First-principles data

Task: estimate the r²SCAN result for PaIrSi (F-43m).
Answer: volume 21.5 Å³/atom

Q: What does r²SCAN give for calcium platinum arsenide (CaPtAs) (I4_1md)?
A: The density is 8.08 g/cm³, the energy above competing phases is -73 meV/atom, the cohesive energy is 4.70 eV/atom and the states at Fermi level is 0.30 per eV per atom.

Task: estimate the r²SCAN+U result for aluminum molybdenum oxide (Al3MoO6) (R-3).
Answer: magnetic moment 0.00 μB/atom

Q: What does PBEsol give for YPt3Be2 intermetallic (P6/mmm)?
A: The bulk modulus is 183 GPa.

Q: What does r²SCAN, from the Fermi surface give for TaMnIr2 (P4/mmm)?
A: The mean plasma frequency is 5.16 eV.

Task: estimate the r²SCAN result for the (321) surface of SnSi9 (I-4) (remark: may be polar).
Answer: surface energy 1.50 J/m2

Task: estimate the r²SCAN+U result for GdBi23Cu8O48 (C2).
Answer: formation energy -1.23 eV/atom

Q: What does r²SCAN give for ScPd7 (I4/mmm)?
A: The shear modulus is 51 GPa and the Young's modulus is 140 GPa.

Q: What does a Pourbaix diagram (r²SCAN, with tabulated energies of ions and oxides) give for TaW4 intermetallic (I4/m) (pH: 0)?
A: The driving force to decompose in water at pH 0 and 0.3 V is 2.86 eV per atom, the share of its atoms other than O and H that dissolve or leave as gas at pH 0 and 0.3 V is 0.00 % and the volume of the solids with oxygen that it turns into at pH 0 and 0.3 V, over its own is 3.3.

Q: What does r²SCAN give for a neutral vacant O site in silver copper oxide (AgCuO2) (R-3m) (in the oxygen-rich limit)?
A: The formation energy is 1.75 eV.

Task: estimate the r²SCAN+rVV10 result for strontium cadmium arsenide (SrCd2As2) (Pnma).
Answer: density 5.99 g/cm³, energy above competing phases 108 meV/atom and cohesive energy 2.82 eV/atom

Task: estimate the HSE06 result for magnesium zinc nickel oxide (Mg7Zn3Ni5O15) (P1) (remark: the magnetic order is undecided).
Answer: largest atomic moment 1.68 μB, magnetisation 0.00 T and lead of parallel spins over the best other order -91 meV per magnetic atom

Task: estimate the r²SCAN result for magnesium scandium gallium oxide (MgSc2Ga2O7) (Pm).
Answer: formation energy -2.96 eV/atom

Task: estimate the r²SCAN result for the (001) surface of Ag7Hg(AsO4)(SO4)Te2 (P21) (another cut).
Answer: surface energy 0.41 J/m2

Q: What does r²SCAN+rVV10 give for ordered Mg0.25Cd0.75Te (P-43m)?
A: The shear modulus is 13 GPa and the Young's modulus is 36 GPa.

Task: estimate the r²SCAN result for the (111) facet of praseodymium osmium germanide (Pr3Os4Ge13) (Pm-3n).
Answer: surface energy 1.33 J/m2

Q: What does PBEsol give for LaPt3Be2 intermetallic (P6/mmm)?
A: The density is 13.42 g/cm³, the energy above competing phases is -53 meV/atom and the states at Fermi level is 0.30 per eV per atom.

Task: estimate the r²SCAN+rVV10 result for a (0001)-oriented BN surface (P6_3/mmc).
Answer: surface energy 0.16 J/m2

Task: estimate the RPBE result for a (100)-oriented spinel MgCr2O4 surface.
Answer: adsorption energy of O by RPBE 0.73 eV, adsorption energy of CO by RPBE -0.47 eV and adsorption energy of O less that of CO by RPBE 1.20 eV

Q: What does r²SCAN+rVV10 give for RaAc5Sb2Te4 (P4/mmm)?
A: The volume is 39.0 Å³/atom.

Task: estimate the r²SCAN+rVV10 result for vanadium sulfide (VS) (Pmmn).
Answer: formation energy -1.23 eV/atom
In experiments on VS (B8, P63/mmc), the formation enthalpy is -188 kJ/mol (298 K).

Task: estimate the r²SCAN result for MnCo5Pt4 intermetallic (C2).
Answer: shear modulus 80 GPa and Young's modulus 212 GPa

Task: estimate the r²SCAN result for CrW2O6 (P42/mnm).
Answer: formation energy -2.24 eV/atom

Task: estimate the HSE06 result for strontium zinc nitride (SrZn2N2) (P-3m1) (elements: metals).
Answer: energy of the cheapest swap of two unlike atoms 3.43 eV